| Compound | Space group | Functional | Average volume per atom [Å³ per atom] | experiment |
|---|---|---|---|---|
| Ag2ZnSnS4 | I-42m | r²SCAN+rVV10 | 22.6 | - |
| In2CuPSe2 | I-4m2 | HSE06+D3 | 24.1 | - |
| LiLaNi | Cmcm | r²SCAN | 22.3 | - |
| SrSn2P2 | R-3m | vdW-DF-cx | 25.6 | - |
| AlRuCo2 | Fm-3m | r²SCAN | 12.4 | - |
| InAsSe | C2/m | r²SCAN+rVV10 | 26.7 | - |
| ordered Mg0.75Hg0.25Se | P-43m | r²SCAN+rVV10 | 26.7 | - |
| AlHg2CuS4 | I-4 | HSEsol | 21.2 | - |
| BaZnCl4 | Pnna | HSE | 29.5 | BaZnCl4 (Pbcn): volume = 28.37 Å³/atom (diffraction) |
| wolframite-type MoNiO4 | P2/c | r²SCAN+U | 10.6 | - |
| GaZn7Ca2 | P-4m2 | r²SCAN | 18.6 | - |
| La2Te | Pnma | r²SCAN+rVV10 | 33.0 | - |
| SnGa2O4 | Ama2 | HSE | 15.1 | - |
| AgBaGe | Imm2 | r²SCAN | 26.5 | - |
| Sc5SbTe4 | I4/m | r²SCAN+rVV10 | 25.2 | - |
| Zr3Cu4Ge4 | Immm | r²SCAN | 15.7 | - |